Simulation summary

tetragonal InBN$_2$ (P$\bar{4}$m2) by PET-OMat-S+D3(BJ) (machine-learned potential) (remark: without LO-TO splitting) -> ω$_{max}$(Γ) 884 cm^-1
α-GeTe (R3m) by DFT (PBE) (remark: without LO-TO splitting) -> ω$_{max}$(Γ) 137 cm^-1; vs experimental value: highest zone-centre phonon = 123 cm⁻¹ (rhombohedral, A1 mode, Raman)
cubic AgCuAuSn (F$\bar{4}$3m) by MACE-MPA-0 (machine-learned potential) (remark: without LO-TO splitting) -> ω$_{max}$(Γ) 129 cm^-1
CsCl-type AuLu by r2SCAN+rVV10 (remark: without LO-TO splitting) -> ω$_{max}$(Γ) 90 cm^-1
SnSiGe2 (I-42d), -3% biaxial strain in the (001) plane, other dimensions held by GFN1-xTB (tight binding) (remark: without LO-TO splitting) -> ω$_{max}$(Γ) 409 cm^-1
orthorhombic TiSn$_3$O$_8$ (Immm), uniaxial strain ε = -3% along [100] by DFT (PBE) (remark: without LO-TO splitting) -> ω$_{max}$(Γ) 725 cm^-1
monoclinic InSe, (001) plane strained biaxially by +3.6% by vdW-DF-cx (remark: without LO-TO splitting) -> ω$_{max}$(Γ) 194 cm^-1; vs experimental value: unstrained InSe (gamma (layered), R3m): highest zone-centre phonon = 227 cm⁻¹ (Raman)
cubic ordered AlAs$_{0.25}$P$_{0.75}$ (P$\bar{4}$3m) by DFT-LDA (remark: without LO-TO splitting) -> ω$_{max}$(Γ) 430 cm^-1
trigonal CaMg$_2$Bi$_2$ (P$\bar{3}$m1), +3% axial strain along [0001] at fixed cross-section by DFT (PBEsol) (remark: without LO-TO splitting) -> ω$_{max}$(Γ) 226 cm^-1
TaNbN2 (P-6m2) by PET-MAD-S 1.6 (machine-learned potential) (remark: without LO-TO splitting) -> ω$_{max}$(Γ) 670 cm^-1
B2 IrAl by MACE-MPA-0 (machine-learned potential) (remark: without LO-TO splitting) -> ω$_{max}$(Γ) 256 cm^-1
CdI2-type SnSe$_2$, uniaxial strain ε = -0.75% along [1$\bar{1}$00] by PET-OMat-S+D3(BJ) (machine-learned potential) (remark: without LO-TO splitting) -> ω$_{max}$(Γ) 248 cm^-1
half-Heusler LiZnN, (110) plane strained biaxially by +1.6% by DFT (PBEsol) (remark: without LO-TO splitting) -> ω$_{max}$(Γ) 483 cm^-1
trigonal HfSnS$_4$ (P$\bar{3}$m1), (0001) plane strained biaxially by +1.6% by optB88-vdW (remark: without LO-TO splitting) -> ω$_{max}$(Γ) 332 cm^-1
hcp Rh (P63/mmc) by PET-OMat-S (machine-learned potential) (remark: without LO-TO splitting) -> ω$_{max}$(Γ) 242 cm^-1
orthorhombic Fe$_5$Ni$_3$ (Cmmm) by EAM (force field) (remark: doubtful: it relaxed to a cell whose proportions differ from the given one's by over 8%; without LO-TO splitting) -> ω$_{max}$(Γ) 310 cm^-1
hexagonal Ti$_6$ZnSn (P$\bar{6}$m2) by DFT (PBEsol) (remark: without LO-TO splitting) -> ω$_{max}$(Γ) 281 cm^-1
tetragonal Ca$_2$ZnN$_2$ (I4/mmm), (001) plane strained biaxially by +1.6% by DFT (PBEsol) (remark: without LO-TO splitting) -> ω$_{max}$(Γ) 686 cm^-1
MoSi2-type OsAl$_2$, (001) plane strained biaxially by +1.6% by r2SCAN meta-GGA (remark: without LO-TO splitting) -> ω$_{max}$(Γ) 469 cm^-1
monoclinic FePS$_3$ (C2/m) by rVV10 (remark: without LO-TO splitting) -> ω$_{max}$(Γ) 526 cm^-1; vs experimental value: highest zone-centre phonon = 580 cm⁻¹ (at room temperature, by Raman scattering, on a single crystal)
hexagonal InAlO$_3$ (P6$_3$/mmc), at 3 GPa by DFT (PBEsol) (remark: without LO-TO splitting) -> ω$_{max}$(Γ) 778 cm^-1
hexagonal CdS by DFT (PBE) (remark: without LO-TO splitting) -> ω$_{max}$(Γ) 280 cm^-1; vs experimental value: CdS (F-43m): highest zone-centre phonon = 246 cm⁻¹ (film, 4.1 nm, 100 K, in situ resonant Raman)
SiGe (Pmma), -0.8% uniaxial strain along [001] by DFT (PBE) (remark: without LO-TO splitting) -> ω$_{max}$(Γ) 468 cm^-1; vs experimental value: Si0.5Ge0.5 (diamond-type random alloy, Fd-3m): highest zone-centre phonon = 490 cm⁻¹ (film, 300 K, Raman scattering)
InSbTe3, sheet by MACE-MPA-0 (machine-learned potential) (remark: without LO-TO splitting) -> ω$_{max}$(Γ) 173 cm^-1
orthorhombic W$_2$MoSi$_6$ (C222), (001) plane strained biaxially by +0.75% by DFT (PBEsol) (remark: without LO-TO splitting) -> ω$_{max}$(Γ) 421 cm^-1
orthorhombic ordered Ge$_{0.2}$Si$_{0.8}$C (Imm2) by PET-MAD-S 1.6 (machine-learned potential) (remark: without LO-TO splitting) -> ω$_{max}$(Γ) 870 cm^-1
cinnabar (HgS) (P3$_2$21), (10$\bar{1}$0) plane strained biaxially by -2.25% by PBEsol+D3(BJ) (remark: without LO-TO splitting) -> ω$_{max}$(Γ) 314 cm^-1; vs experimental value: unstrained HgS (P3121): highest zone-centre phonon = 342 cm⁻¹ (Raman and infrared spectroscopy)
CdHg4Te5 (Imm2) by SevenNet-l3i5 (machine-learned potential) (remark: without LO-TO splitting) -> ω$_{max}$(Γ) 135 cm^-1; vs experimental value: Hg0.8Cd0.2Te (alloy, F-43m): highest zone-centre phonon = 153.7 cm⁻¹ (film, 30 K, far-infrared reflectivity)
trigonal Se (P3$_2$21), (0001) plane strained biaxially by +1.6% by PBEsol+D3 (remark: without LO-TO splitting) -> ω$_{max}$(Γ) 203 cm^-1; vs experimental value: unstrained Se (trigonal, P3121): highest zone-centre phonon = 237 cm⁻¹ (A1 Raman)
monoclinic CoNiAu$_2$Sn$_4$ (P2/m) by PET-OMat-S (machine-learned potential) (remark: without LO-TO splitting) -> ω$_{max}$(Γ) 226 cm^-1
cubic perovskite CsCdF3 (Pm-3m), +1% biaxial strain in the (111) plane by DFT (PBE) (remark: without LO-TO splitting) -> ω$_{max}$(Γ) 326 cm^-1
trigonal InAl$_5$N$_5$P (P3m1) by MACE-MPA-0 (machine-learned potential) (remark: without LO-TO splitting) -> ω$_{max}$(Γ) 790 cm^-1